Calculated properties

1. HfZr2Ge2O10 (R-3m): GGA-PBE hole mass (harmonic mean over directions) 1.065 m_e
2. In2Al4N3As3 (Cm): WC density of states within about 0.4 eV of the Fermi level 0.047 states/eV per atom
3. Zr3TiO8 (P-4m2), at 10 GPa: rigid-ion Morse (force field) (remark: doubtful) volume 10 Å³/atom
4. GaAl2As3 (I-4m2): GGA-PBEsol bulk modulus 71 GPa
5. TaVS5 (Pm): GGA-PBEsol volume 20 Å³/atom
6. RbKCd2F6 (Fm-3m): GGA-PBE calculated band gap 3.1 eV
7. Ru3PtRh2 (P3m1), under biaxial strain of -2% in the (0001) plane: PET-OMat-S (machine-learned potential) volume 14 Å³/atom
8. Sr2HfGeO6 (Fm-3m): MACE-MPA-0 (machine-learned potential) longitudinal speed of sound in a polycrystal 6.589 km/s, transverse speed of sound in a polycrystal 3.813 km/s, elastic Debye temperature 541.4 K
9. SnPb4Se5 (I-4m2): PET-OMAD-S (machine-learned potential) (remark: without LO-TO splitting) highest zone-center phonon frequency 145 cm-1; vs lab value: Pb0.8Sn0.2Se (alloy, Fm-3m): highest zone-centre phonon = 49 cm⁻¹ (film, 300 K, infrared reflectance)
10. Sn8S3Se3Te2 (Pm), -1.5% uniaxial strain along [100]: optB88-vdW energy relative to the unstrained cell 0.347 meV/atom, uniaxial stress, positive in tension -0.246 GPa
11. Ag2PbSnTe4 (I-4): GGA-PBE (remark: doubtful: so small a gap may close between the k-points) calculated band gap 0.1 eV
12. Ga2Al2P3As (Cm): HSE06@PBE calculated band gap 2.0 eV
13. ordered Ta0.2Nb0.8N (Cm), under biaxial strain of +1.5% in the (001) plane: GGA-PBEsol volume 11 Å³/atom
14. CdCuO2 (R3m), +1% uniaxial strain along [0001], other dimensions held: LDA net magnetic moment 0.0 μB/atom
15. γ-Si3N4, under biaxial strain of -1% in the (001) plane: LDA calculated band gap 3.2 eV; vs lab value: unstrained Si3N4 (γ, spinel, Fd-3m): band gap = 5.05 eV (direct)
16. spinel ZnCr2O4, ferromagnetic: HSE03 largest spin moment on one atom 2.471 μB